Simulation summary

compound & space group & system & functional & remark & result & experimental value \\
\hline
fluorite-type cobalt disilicide & - & pressure: 6 GPa & r²SCAN & - & electronic density of states near the Fermi level (within about 0.2 eV) 0.311 states/eV per atom; ⟨vF⟩ 8.032 10⁵ m/s; m.p. 2014 K & CoSi2 (CaF2 type, Fm-3m) at ambient pressure: melting point = 1326 °C \\
wurtzite InP & P63mc & - & PET-OMAD-S (machine-learned potential) & without LO-TO splitting & highest optical phonon frequency at Γ 321 cm⁻¹ & InP (zincblende, F-43m): highest zone-centre phonon = 308.2 cm⁻¹ (4.2 K, quoted from earlier work) \\
tetragonal SnSi₃ & P-4m2, #115 & lattice fixed to that of GeSi₃ & GGA-PBEsol & without LO-TO splitting & highest optical phonon frequency at Γ 533 cm⁻¹ & - \\
rocksalt indium mononitride & - & under uniaxial strain of +1.6% in the [001] direction, other dimensions fixed & GGA-PBEsol & doubtful & electronic density of states near the Fermi level (within about 0.2 eV) 0.031 states/eV per atom & - \\